Calculated properties

Compound	Symmetry	System	Method	Result	lab value
Sc3TiGa2Co6	Immm	-	DFT (r2SCAN)	length of lattice vector a 4.192 angstrom; b-axis lattice constant 6.003 angstrom; lattice parameter c 12.60 angstrom	-
NiAs-type titanium monoselenide	P6$_3$/mmc	(11$\bar{2}$0)-plane biaxial strain: -2%	DFT (r2SCAN)	length of lattice vector a 3.395 angstrom; lattice parameter c 6.612 angstrom; density ρ 6.254 g cm⁻³; mean nearest-neighbour (NN) spacing 2.567 angstrom; minimum distance from Ti to its nearest neighbors 2.567 angstrom; d$_{max}$ from Ti to its first coordination shell 2.586 angstrom	unstrained TiSe (NiAs type, P63/mmc): a = 3.566, c = 6.232 Å
K$_2$NaLuF$_6$	I4/m	-	hybrid DFT (HSE06)	length of lattice vector a 6.109 angstrom; lattice parameter c 8.830 angstrom; density ρ 3.932 g cm⁻³; mean nearest-neighbour (NN) spacing 2.271 angstrom; mean separation ⟨d⟩ between potassium and its 8 closest neighbors 2.904 angstrom	-
HfSn2S6	R-3	at 2 GPa	r2SCAN+D3(BJ)	length of lattice vector a 6.294 angstrom; lattice parameter c 17.15 angstrom; density ρ 5.149 g cm⁻³; mean nearest-neighbour (NN) spacing 2.553 angstrom; minimum distance from S to its nearest neighbors 2.553 angstrom; d$_{max}$ from S to its first coordination shell 2.557 angstrom	-
SrBi$_2$O$_4$	C2/m	(100)-plane biaxial strain: -0.75%	r2SCAN+D3(BJ)	length of lattice vector a 19.35 angstrom; b-axis lattice constant 4.296 angstrom; lattice parameter c 5.985 angstrom; density ρ 7.618 g cm⁻³; mean nearest-neighbour (NN) spacing 2.128 angstrom; minimum distance from Bi to its nearest neighbors 2.010 angstrom	SrBi2O4 (C2/m): a = 19.301, b = 4.356, c = 6.105 Å (X-ray powder diffraction, on the paper's own axes); unstrained SrBi2O4 (C2/m): density = 7.392 g/cm³ (from XRD lattice parameters)
Ir$_4$Ga$_3$Al	P4/mmm	-	DFT (PBEsol)	length of lattice vector a 2.977 angstrom; lattice parameter c 12.34 angstrom; density ρ 15.26 g cm⁻³; mean nearest-neighbour (NN) spacing 2.601 angstrom	-
CsLi$_2$Bi	Pmmn	-	hybrid DFT (HSE06)	length of lattice vector a 4.900 angstrom; b-axis lattice constant 7.650 angstrom; lattice parameter c 7.160 angstrom; density ρ 4.403 g cm⁻³; mean nearest-neighbour (NN) spacing 3.063 angstrom	-
RbLiBr$_2$	Immm	ε_[100] = +0.75%, uniaxial	DFT (r2SCAN)	length of lattice vector a 4.335 angstrom; b-axis lattice constant 7.519 angstrom; lattice parameter c 15.53 angstrom; density ρ 3.308 g cm⁻³; mean nearest-neighbour (NN) spacing 2.759 angstrom; minimum distance from Br to its nearest neighbors 2.502 angstrom	-
RbNa$_2$F$_3$	Immm	-	DFT (r2SCAN)	length of lattice vector a 3.648 angstrom; b-axis lattice constant 4.515 angstrom; lattice parameter c 11.66 angstrom; density ρ 3.259 g cm⁻³; mean nearest-neighbour (NN) spacing 2.333 angstrom; mean separation ⟨d⟩ between sodium and its 5 closest neighbors 2.242 angstrom	-
Hf6PtAl2	P-62m	at 6 GPa	DFT (r2SCAN)	length of lattice vector a 7.813 angstrom; lattice parameter c 3.285 angstrom; density ρ 12.62 g cm⁻³; mean nearest-neighbour (NN) spacing 2.795 angstrom; minimum distance from Pt to its nearest neighbors 2.669 angstrom; d$_{max}$ from Pt to its first coordination shell 2.669 angstrom	Hf6PtAl2 (P-62m) at ambient pressure: a = 7.905, c = 3.344 Å (polycrystal, X-ray powder diffraction)
Ru2NiAl3	P-3m1	at 7.5 GPa	DFT (r2SCAN)	length of lattice vector a 4.118 angstrom; lattice parameter c 5.025 angstrom; density ρ 7.690 g cm⁻³; mean nearest-neighbour (NN) spacing 2.491 angstrom; minimum distance from Ru to its nearest neighbors 2.481 angstrom; d$_{max}$ from Ru to its first coordination shell 2.544 angstrom	-
Ba2AgSbO6	I4/m	-	hybrid DFT (HSE06)	length of lattice vector a 5.584 angstrom; lattice parameter c 9.305 angstrom; density ρ 6.870 g cm⁻³; mean nearest-neighbour (NN) spacing 2.141 angstrom	-